Computed values

* SnO, sheet, +3% uniaxial strain along a shortest lattice vector, other dimensions held: LDA (VWN) electron effective mass m* 0.44 m_0
* stannite Cu2CdSnSe4 (space group I-42m): DFT (PBEsol) melting point 745.1 K; vs experiment: melting point 1055 K (tetragonal, incongruent)
* NiCuAl (space group Fmmm): DFT (PBEsol) atomic volume 13 Å³ per atom
* NiAs-type MnSe, biaxially strained by -1% in the (0001) plane: DFT-LDA atomic volume 17 Å³ per atom; vs experiment: unstrained MnSe (P63mc): volume 24.70 Å³/atom (diffraction)
* Ba2CaTi3O9 (space group #164): MACE-MPA-0+D3(BJ) (machine-learned potential) modulus of rigidity (Hill average) 106.9 GPa, E_Hill 268.4 GPa, elastic modulus C11 337.5 GPa, elastic modulus C12 111.5 GPa, elastic modulus C13 103.7 GPa, elastic modulus C33 335.4 GPa
* SnSi5 (space group P3m1): DFT (PBE) elastic modulus C44 44.45 GPa, Poisson's ratio (Hill) 0.232, Vickers hardness (empirical model) 7.274 GPa, longitudinal sound speed in the polycrystalline material 6.620 km s⁻¹, vt (polycrystal) 3.910 km s⁻¹, Debye characteristic temperature from elastic data 455.1 K
* BCT-ZnO, uniaxial [001] strain of +1%: DFT (PBE) (remark: doubtful) total (electronic + ionic) dielectric constant 10; vs experiment: unstrained ZnO (wurtzite, P63mc): static permittivity 9
* ordered Sn0.2Si0.8C (space group #160), under +6.75% shear between [1-100] and [0001]: LAK hole effective mass (harmonic mean over directions) 0.629 m_0
* VSnSSe3 (space group P3m1): DFT-LDA calculated electronic band gap 0.0 eV
* Ga3N2As (space group #156): MACE-MPA-0 (machine-learned potential) enthalpy of formation -0.2 eV per atom
* SnSe2, two-dimensional (2D) nanosheet: PET-OMAD-S (machine-learned potential) lowest ω_opt(Γ) (< 0 if imaginary) 109.6 cm-1
* Sc2GeHfO7 (space group #8): r2SCAN meta-GGA hole effective mass (harmonic mean over directions) 3.163 m_0
* HfNb4N5 (space group I4/m), +4.5% shear strain between [001] and [100]: WC near-Fermi-level density of states (DOS, window half-width ≈ 0.2 eV) 0.321 states/eV per atom
* B2 NaCl (space group Pm-3m): r2SCAN meta-GGA atomic volume 21 Å³ per atom; vs experiment: NaCl (Fm-3m): volume 21.99 Å³/atom (293 K, diffraction)
* YScGaN3 (space group #44): AM05 hole effective mass (harmonic mean over directions) 0.438 m_0
* Au3Cu5Sb8 (space group #164), biaxially strained by -1% in the (0001) plane: r2SCAN meta-GGA atomic volume 21 Å³ per atom
* MgHgZnTe3 (space group #8): SevenNet-0 (machine-learned potential) compression modulus 37 GPa
* V3S4 (space group #12), spins antiparallel between neighbouring (010) planes: r2SCAN+rVV10 near-Fermi-level density of states (DOS, window half-width ≈ 0.4 eV) 0.313 states/eV per atom, largest local spin magnetic moment μ_spin 1.835 μ_B
* Ni2SiO4 spinel, spins antiparallel between neighbouring (001) planes: PBEsol+U total magnetic moment per atom 0.0 μB/atom
* InBNP (space group P-6m2): PET-OMAD-S+D3(BJ) (machine-learned potential) (remark: doubtful: it relaxed to a cell whose proportions differ from the given one's by over 8%) atomic volume 16 Å³ per atom
* BaSrZrTiO6 (space group #47): LAK (remark: doubtful: it includes the strain energy of another functional's geometry) enthalpy of formation -3.6 eV per atom
* In2GaAlSb4 (space group Pm): DFT (PBEsol) enthalpy of formation -0.1 eV per atom
* HfNb5C3Ge3 (space group P3m1): DFT (PBEsol) enthalpy of formation 0.2 eV per atom
* PbGeC2 (space group #115), uniaxial [110] strain of +2%: PET-OMat-S (machine-learned potential) strain-induced change in total energy 3.074 meV atom⁻¹, stress along the uniaxial loading direction (positive for tension) 3.231 GPa